Simulation summary

We ran WC on Li3As (lithium arsenide) (P63/mmc) (at the lattice parameters of Li3P) and found that its elastic constant C33 is 113.7 GPa and its elastic constant C44 is 25.00 GPa.
We ran optB88-vdW on alpha-germanium telluride and found that its elastic constant C33 is 38.35 GPa, its elastic constant C44 is 26.25 GPa, its Poisson's ratio (Hill average) is 0.226, its longitudinal speed of sound in a polycrystal is 3.349 km/s, its transverse speed of sound in a polycrystal is 1.994 km/s and its elastic Debye temperature is 214.9 K. Experiment gives it a Poisson's ratio of 0.27 (resonant ultrasound spectroscopy at room temperature), a longitudinal speed of sound of 2.98 km/s (polycrystal, 300 K, resonant ultrasound), a transverse speed of sound of 1.8 km/s (polycrystal, resonant ultrasound spectroscopy) and a Debye temperature of 215.3 K (rhombohedral, ceramic, 300 K, from elastic constants, derived from ultrasonic sound velocities).
We ran DFT-PBE on LuGaO3 (R3c) and found that its elastic constant C33 is 166.4 GPa, its elastic constant C44 is 58.93 GPa, its Poisson's ratio (Hill average) is 0.300, its longitudinal speed of sound in a polycrystal is 5.208 km/s, its transverse speed of sound in a polycrystal is 2.786 km/s and its elastic Debye temperature is 407.3 K.
We ran GFN1-xTB (tight binding) on SiC (silicon carbide) (R-3m) and found that its elastic constant C33 is 459.8 GPa and its elastic constant C44 is 102.5 GPa.
When Cu2ZnTiS4 (I-42m) is calculated with DFT-r2SCAN, the elastic constant C33 is 102.6 GPa and the elastic constant C44 is 29.32 GPa.
We ran DFT (LDA) on Al3PAsSb (P3m1) and found that its elastic constant C33 is 142.5 GPa, its elastic constant C44 is 34.83 GPa, its Poisson's ratio (Hill average) is 0.261, its Vickers hardness (empirical estimate) is 6.033 GPa, its longitudinal speed of sound in a polycrystal is 5.819 km/s and its transverse speed of sound in a polycrystal is 3.310 km/s.
When Ba2HfO4 (I4/mmm) is calculated with DFT-PBE, the elastic constant C33 is 181.8 GPa, the elastic constant C44 is 46.28 GPa, the Poisson's ratio (Hill average) is 0.270, the longitudinal speed of sound in a polycrystal is 5.130 km/s, the transverse speed of sound in a polycrystal is 2.881 km/s and the elastic Debye temperature is 370.4 K.
We ran optB88-vdW on 3R-tungsten disulfide and found that its elastic constant C33 is 52.06 GPa, its elastic constant C44 is 15.23 GPa and its Poisson's ratio (Hill average) is 0.230.
When MgCdPI (P3m1) is calculated with PBE+D3(BJ), the elastic constant C33 is 30.22 GPa and the elastic constant C44 is 1.16 GPa.
We ran optB88-vdW on WNbS2Se2 (P3m1) and found that its elastic constant C33 is 52.22 GPa, its elastic constant C44 is 8.37 GPa and its Poisson's ratio (Hill average) is 0.274.
When Y3AlN4 (R-3m) is calculated with DFT-PBEsol, the elastic constant C33 is 363.6 GPa, the elastic constant C44 is 112.5 GPa, the Poisson's ratio (Hill average) is 0.267, the longitudinal speed of sound in a polycrystal is 7.460 km/s, the transverse speed of sound in a polycrystal is 4.205 km/s and the elastic Debye temperature is 595.2 K.
When ScH2F (P4/mmm) (at the lattice parameters of InH2F) is calculated with DFT-PBE, the elastic constant C33 is 133.9 GPa, the elastic constant C44 is 16.34 GPa, the Poisson's ratio (Hill average) is 0.299, the longitudinal speed of sound in a polycrystal is 6.557 km/s, the transverse speed of sound in a polycrystal is 3.513 km/s and the elastic Debye temperature is 466.9 K.
We ran DFT-PBE on ordered Ta0.5Nb0.5S4 (P422) and found that its elastic constant C33 is 175.3 GPa and its elastic constant C44 is 40.97 GPa.
We ran PBE+D3(BJ) on 1T-SnSe2 (P-3m1) and found that its elastic constant C33 is 30.99 GPa, its elastic constant C44 is 10.77 GPa and its Poisson's ratio (Hill average) is 0.260.
When CaMg2Bi2 (P-3m1) is calculated with DFT-r2SCAN, the elastic constant C33 is 68.28 GPa, the elastic constant C44 is 26.99 GPa, the Poisson's ratio (Hill average) is 0.226, the longitudinal speed of sound in a polycrystal is 3.635 km/s, the transverse speed of sound in a polycrystal is 2.164 km/s and the elastic Debye temperature is 229.3 K.
When Sc3AlN4 (P3m1) (on the lattice of In3AlN4) is calculated with DFT-PBE, the elastic constant C33 is 163.3 GPa, the elastic constant C44 is 54.27 GPa, the Poisson's ratio (Hill average) is 0.274, the longitudinal speed of sound in a polycrystal is 7.707 km/s, the transverse speed of sound in a polycrystal is 4.303 km/s and the elastic Debye temperature is 582.5 K.
When Mg3SSe2 (I-4m2) is calculated with optB88-vdW, the elastic constant C33 is 62.92 GPa, the elastic constant C44 is 25.98 GPa, the Poisson's ratio (Hill average) is 0.341, the longitudinal speed of sound in a polycrystal is 5.123 km/s, the transverse speed of sound in a polycrystal is 2.519 km/s and the elastic Debye temperature is 285.0 K.
We ran AM05 on Zn2SSe (P-4m2) and found that its elastic constant C33 is 95.93 GPa, its elastic constant C44 is 43.46 GPa, its Poisson's ratio (Hill average) is 0.299, its longitudinal speed of sound in a polycrystal is 4.804 km/s, its transverse speed of sound in a polycrystal is 2.572 km/s and its elastic Debye temperature is 310.3 K.
We ran DFT-PBEsol on wurtzite gallium nitride and found that its elastic constant C33 is 383.4 GPa, its elastic constant C44 is 92.10 GPa, its Poisson's ratio (Hill average) is 0.259, its Vickers hardness (empirical estimate) is 16.34 GPa, its longitudinal speed of sound in a polycrystal is 7.372 km/s and its transverse speed of sound in a polycrystal is 4.205 km/s. In the lab, it shows a C33 of 398 GPa (single crystal, 300 K), a C44 of 105 GPa (wurtzite), a Poisson's ratio of 0.23 (biaxial strain, survey of literature data, x-ray lattice strain), a Knoop hardness of 10.8 GPa (wurtzite, 300 K), a longitudinal speed of sound of 7.8 km/s (from the single-crystal elastic constants) and a transverse speed of sound of 4.44 km/s (from the single-crystal elastic constants).
When trigonal magnesium antimonide (at the lattice parameters of Mg3Bi2) is calculated with DFT-r2SCAN, the elastic constant C33 is 69.76 GPa, the elastic constant C44 is 8.12 GPa, the Poisson's ratio (Hill average) is 0.374, the longitudinal speed of sound in a polycrystal is 3.558 km/s, the transverse speed of sound in a polycrystal is 1.597 km/s and the elastic Debye temperature is 176.8 K. Experimentally, unstrained Mg3Sb2 (P-3m1) has a longitudinal speed of sound of 3.794 km/s (polycrystal, resonant ultrasound spectroscopy), a transverse speed of sound of 1.98 km/s and a Debye temperature of 241 K (single crystal, calorimetric, T^3 term of low-temperature heat capacity).
We ran DFT (LDA) on LaLuO3 (lanthanum lutetium oxide) (P3m1) and found that its elastic constant C33 is 170.6 GPa, its elastic constant C44 is 80.65 GPa, its Poisson's ratio (Hill average) is 0.388, its longitudinal speed of sound in a polycrystal is 4.758 km/s, its transverse speed of sound in a polycrystal is 2.039 km/s and its elastic Debye temperature is 286.5 K.
When ZrSSe (P3m1) is calculated with PBE+D3(BJ), the elastic constant C33 is 44.33 GPa and the elastic constant C44 is 8.13 GPa.
When ordered WSe0.25Te1.75 (P3m1) is calculated with rVV10, the elastic constant C33 is 51.73 GPa, the elastic constant C44 is 16.57 GPa, the Poisson's ratio (Hill average) is 0.216 and the hole mass (harmonic mean over directions) is 1.210 m_e.
When Ta3CP2 (R32) is calculated with DFT-PBE, the elastic constant C33 is 432.7 GPa and the elastic constant C44 is 135.4 GPa.